Computed values

Crystal	Symmetry	Functional	Result	experiment
Ir2S3	No. 60	optB86b-vdW	lattice constant a 8.498 Å; cell parameter along the b axis 6.040 Å; c 6.173 Å	-
LaAu	No. 62	revPBE+D3	lattice constant a 7.386 Å; cell parameter along the b axis 4.817 Å; c 5.933 Å	a = 7.605 Å (single crystal, 295 K, single-crystal X-ray diffraction, on the paper's own axes)
NaCl-type LaSe	-	optB88-vdW	lattice constant a 6.103 Å	a = 6.067 Å (NaCl type (B1), powder, synchrotron x-ray diffraction)
C54 TiSi2	Fddd	HSEsol	lattice constant a 4.746 Å; cell parameter along the b axis 8.166 Å; c 8.429 Å	a = 4.8, b = 8.27, c = 8.55 Å (quoted from Rosenkranz and Frommeyer, on the paper's own axes)
SrGe2	No. 164	optB86b-vdW	lattice constant a 4.136 Å; c 5.104 Å	a = 4.104, c = 5.165 Å (diffraction)
Yb	Fm-3m	DFT (LDA)	lattice constant a 4.915 Å	a = 5.46 Å (fcc, 298 K)
tetragonal BaC2	-	PBE+D3	lattice constant a 4.350 Å; c 7.196 Å	a = 4.4, c = 7.06 Å (C11 type)
Ca2Ge	No. 62	RPBE	lattice constant a 7.809 Å; cell parameter along the b axis 4.913 Å; c 9.206 Å	a = 7.734, b = 4.834, c = 9.069 Å (diffraction, on the paper's own axes)
epsilon-Cu3Sn	No. 63	r2SCAN0	lattice constant a 5.353 Å; cell parameter along the b axis 48.360 Å; c 4.333 Å	a = 5.521, b = 47.781, c = 4.334 Å (293 K, diffraction, on the paper's own axes)
GdB6	No. 221	optB88-vdW	lattice constant a 4.111 Å	a = 4.12 Å (D2_1 (CaB6 type))
Sr2YTaO6	P21/c	revPBE	lattice constant a 5.879 Å; cell parameter along the b axis 5.964 Å; c 10.201 Å; β 124.99 °	-
tetragonal scheelite BiVO4	I41/a	optB88-vdW	lattice constant a 5.151 Å; c 11.709 Å	a = 5.147, c = 11.722 Å (tetragonal scheelite type)
ordered Ba0.5Sr0.5TiO3	No. 225	revTPSS	lattice constant a 7.915 Å	-
Ti3O5(OH)2	No. 12	SCAN	lattice constant a 15.965 Å; cell parameter along the b axis 3.732 Å; c 9.408 Å; β 98.81 °	-
CsYCdSe3	Cmcm	DFT-PBE	lattice constant a 4.303 Å; cell parameter along the b axis 16.362 Å; c 11.199 Å	a = 4.239, b = 15.819, c = 11.064 Å (153 K, diffraction, on the paper's own axes)
Nd3Ga3Ge2O10S3	No. 190	BEEF-vdW	lattice constant a 10.206 Å; c 7.430 Å	a = 10.016, c = 7.337 Å (hexagonal, single crystal)
HoVO4	I41/amd	HSE06+D3	lattice constant a 7.037 Å; c 6.205 Å	a = 7.122, c = 6.289 Å (tetragonal zircon type, 300 K, powder XRD)
CaV2O6	No. 12	DFT (r2SCAN)	lattice constant a 10.114 Å; cell parameter along the b axis 3.636 Å; c 7.131 Å; β 103.50 °	a = 10.049, b = 3.671, c = 7.033 Å (powder XRD, on the paper's own axes)
LuPd3	Pm-3m	rev-vdW-DF2	lattice constant a 4.054 Å	a = 4.029 Å (diffraction)
rutile RuO2	-	revTPSS	lattice constant a 4.490 Å; c 3.119 Å	a = 4.497, c = 3.105 Å (rutile)
SiI4	No. 205	vdW-DF-cx	lattice constant a 11.762 Å	a = 12.01 Å (cubic)
TlCl	No. 221	r2SCAN-L	lattice constant a 3.848 Å	a = 3.834 Å (CsCl type, 298 K)
PdSe	P42/mbc	DFT-PBE	lattice constant a 11.766 Å; c 7.114 Å	a = 11.565, c = 6.998 Å
Tl2S	No. 146	AM05	lattice constant a 12.285 Å; c 18.589 Å	a = 12.2, c = 18.17 Å (distorted anti-CdI2 type, synthetic)